First-principles data

We ran WC on YBiCr₂O₆ (space group No. 146) and found that its highest spin moment of any atom is 2.819 μ_B. We ran DFT (PBE) on Ti₄CoSb₂ (space group No. 140) and found that its highest spin moment of any atom is 0.000 μ_B. We ran PBE+U on SrCa₂Mn₂O₆ (space group No. 139) and found that its highest spin moment of any atom is 3.610 μ_B. Measurements on unstrained CoF2 (rutile, P42/mnm) find an ordered moment of 2.57 μB (powder, for Co, neutron diffraction). When rutile CoF₂ (-3.6% isotropic strain within the (001) plane) is calculated with PBE+U, the highest spin moment of any atom is 2.797 μ_B. Experimentally, BiFeO3 (R3c) has an ordered moment of 3.7 μB (perovskite, for Fe, neutron diffraction). When alpha-BiFeO₃ is calculated with SCAN (remark: not the ground state), the highest spin moment of any atom is 4.178 μ_B. We ran DFT (PBEsol) on KFeTe₂ (space group No. 15) and found that its highest spin moment of any atom is 2.684 μ_B. We ran DFT (PBE) on CaMnN2 (space group P63/mmc) and found that its highest spin moment of any atom is 2.840 μ_B. When EuZrO₂Cl₂ (space group No. 99) is calculated with r2SCAN meta-GGA, the highest spin moment of any atom is 6.430 μ_B.